Calculated properties

We ran RPA@r2SCAN on Mo3Se5Te (Cm) (remark: doubtful: it includes the strain energy of another functional's geometry) and found that its ΔHf is -0.7 eV per atom.
We ran r2SCAN+rVV10 on Cu1 Fe3 Ni7 Pt1 (#47) and found that its ΔHf is -0.1 eV per atom.
When Ag2 Al1 S1 Sc1 Te3 (#1) is calculated with GGA-PBEsol, the ΔHf is -0.6 eV per atom.
We ran HSE on ZnNbVO6 (Cm) and found that its ΔHf is -2.4 eV per atom.
We ran LAK on Ba1 Ga1 O8 P2 (#12) (remark: doubtful: it includes the strain energy of another functional's geometry) and found that its ΔHf is -2.5 eV per atom.
We ran N12 on CdGa4Sb4Se (R3m) and found that its ΔHf is -0.2 eV per atom.
We ran MS-B86bl on SnPb5SeTe5 (Cm) (remark: doubtful: it includes the strain energy of another functional's geometry) and found that its ΔHf is -0.4 eV per atom.
We ran GGA-PBEsol on Hf2 Mn3 Ta1 (#166) and found that its ΔHf is -0.2 eV per atom.
We ran GGA-PBEsol on C15 ScCo2 (in the ferromagnetic phase) and found that its ΔHf is -0.4 eV per atom. In experiments on ScCo2 (Fd-3m), the formation enthalpy is -97.5 kJ/mol (give or take 0.022, by direct synthesis calorimetry).
We ran WC on LiAg2PCl6 (R3) and found that its ΔHf is -0.9 eV per atom.
We ran MACE-MPA-0 (machine-learned potential) on Fe3 Sn1 U2 (#194) and found that its ΔHf is -0.1 eV per atom.
When As2 Au1 Cu1 Sr4 (#107) is calculated with r²SCAN, the ΔHf is -0.8 eV per atom.
When ordered Mg0.5Hg0.25Cd0.25Te (#156) is calculated with GGA-PBEsol, the ΔHf is -0.5 eV per atom.
When Ba1 H1 S2 V1 (#123) is calculated with N12 (remark: doubtful: it includes the strain energy of another functional's geometry), the ΔHf is -0.9 eV per atom.
We ran vdW-DF-C09 on Nb5S2 (I4/mmm) and found that its ΔHf is -0.7 eV per atom.
We ran BLYP on In2 Mg1 N4 Zr1 (#25) (remark: doubtful: it includes the strain energy of another functional's geometry) and found that its ΔHf is -0.5 eV per atom.